{"compound": "Pt5Ga3", "space_group": "Pbam", "system": "-2% uniaxial strain along [001]", "method": "HSE", "theoretical E_gap [eV]": 0.00}
{"compound": "ZrNbSe₄", "space_group": "#10", "system": "uniaxially strained by +3% along [001], zero transverse strain", "method": "LDA", "theoretical E_gap [eV]": 0.00}
{"compound": "Ir₅CuAl₄", "space_group": "#123", "system": "biaxially strained by -1.5% in the (001) plane", "method": "r²SCAN", "theoretical E_gap [eV]": 0.00}
{"compound": "Ga₂Al₂As₃Sb", "space_group": "#160", "method": "MS2", "theoretical E_gap [eV]": 0.48}
{"compound": "beta-InSe", "space_group": "P63/mmc", "method": "evGW0@PBEsol", "theoretical E_gap [eV]": 1.27, "experiment": "band gap = 1.28 eV"}
{"compound": "Pd₃Si", "space_group": "#221", "method": "HSE", "theoretical E_gap [eV]": 0.00}
{"compound": "NaZn₂AlSe₄", "space_group": "#121", "method": "GGA-PBEsol", "theoretical E_gap [eV]": 1.53}
{"compound": "CuNiO₂", "space_group": "#47", "system": "uniaxial strain ∥ [010]: +1%", "method": "HISS", "theoretical E_gap [eV]": 0.00, "experiment": "CuNiO2 (phase not stated): band gap = 2.4 eV (sol-gel film, grain size 115 nm)"}
{"compound": "C₁₀H₁₀Br₆IN₂P", "space_group": "#12", "system": "at 2 GPa", "method": "vdW-DF3-opt2", "theoretical E_gap [eV]": 0.40}
{"compound": "InAl3Sb2As2", "space_group": "R3m", "method": "PBEsol0", "theoretical E_gap [eV]": 1.09}
{"compound": "Y2ScRu9", "space_group": "R-3m", "method": "PBEsol+DMFT", "theoretical E_gap [eV]": 0.00}
{"compound": "Ge₂Sn₃C₃", "space_group": "#6", "system": "uniaxial strain ∥ [100]: +0.75%", "method": "HSE", "theoretical E_gap [eV]": 0.00}
{"compound": "HfZrTiO6", "space_group": "P3m1", "method": "HSEsol", "theoretical E_gap [eV]": 3.40}
{"compound": "chalcopyrite cadmium germanium phosphide", "system": "biaxially strained by +0.8% in the (110) plane", "method": "DD-r2SCANH", "theoretical E_gap [eV]": 1.56, "experiment": "unstrained CdGeP2 (I-42d): band gap = 1.8 eV (0 K)"}
{"compound": "RbHg₂GaTe₄", "space_group": "#23", "method": "HSE", "theoretical E_gap [eV]": 1.92}
{"compound": "PdNi₄Cu₄In₃", "space_group": "#156", "system": "at 3 GPa", "method": "HSE", "theoretical E_gap [eV]": 0.00}
{"compound": "FeCo₇", "space_group": "#187", "method": "SCAN+rVV10", "theoretical E_gap [eV]": 0.00}
{"compound": "MgCdHg₂Se₄", "space_group": "#156", "system": "P3m1 ordered phase, 10% dissimilar pairs", "method": "SCAN+rVV10", "theoretical E_gap [eV]": 0.00}
{"compound": "indium disilicate", "space_group": "#11", "system": "at the lattice parameters of Y₂Si₂O₇", "method": "HSE", "theoretical E_gap [eV]": 3.68}
{"compound": "NbW₅", "space_group": "#12", "method": "HSE12s", "theoretical E_gap [eV]": 0.00}
{"compound": "WVSTe₃", "space_group": "#156", "method": "LDA", "theoretical E_gap [eV]": 0.00}
{"compound": "Ti₂MoGe₆", "space_group": "#21", "system": "biaxially strained by -1% in the (001) plane", "method": "r2SCAN+SOC", "theoretical E_gap [eV]": 0.00}
{"compound": "Ge₂H₁₂B₂N₂", "space_group": "#14", "system": "at 1 GPa", "method": "GW (G0W0@PBEsol)", "theoretical E_gap [eV]": 5.64}
{"compound": "Ge₆S₃Se₂Te", "space_group": "#8", "system": "biaxially strained by -1.2% in the (001) plane", "method": "WC", "remark": "doubtful: the gap is so narrow that the bands may be crossed or inverted", "theoretical E_gap [eV]": 0.10}
{"compound": "Ga2Al2PAs3", "space_group": "P3m1", "system": "+2% uniaxial strain along [0001]", "method": "SCAN", "theoretical E_gap [eV]": 1.32}
{"compound": "BaCa₃O₄", "space_group": "#65", "system": "at 4.5 GPa", "method": "HSE12s", "theoretical E_gap [eV]": 4.51}
{"compound": "Mg2ZnAs2", "space_group": "Ibam", "system": "on the lattice of Mg2ZnSb2", "method": "HSE", "remark": "doubtful", "theoretical E_gap [eV]": 0.25}
{"compound": "W₂TiMoS₈", "space_group": "#156", "method": "HSE12s", "remark": "doubtful: so small a gap may close between the k-points", "theoretical E_gap [eV]": 0.07}
{"compound": "C₅As₄", "space_group": "#161", "system": "at 6 GPa", "method": "MN12-SX", "theoretical E_gap [eV]": 0.00}
{"compound": "MoAg", "space_group": "#166", "method": "HSE", "theoretical E_gap [eV]": 0.00}
{"compound": "CdMgSeTe", "space_group": "#160", "method": "evGW@r2SCAN", "theoretical E_gap [eV]": 2.45}
{"compound": "ZrNb₂WSe₈", "space_group": "#25", "system": "at the lattice parameters of VNb₂WSe₈", "method": "HSE06+D3(BJ)", "theoretical E_gap [eV]": 0.00}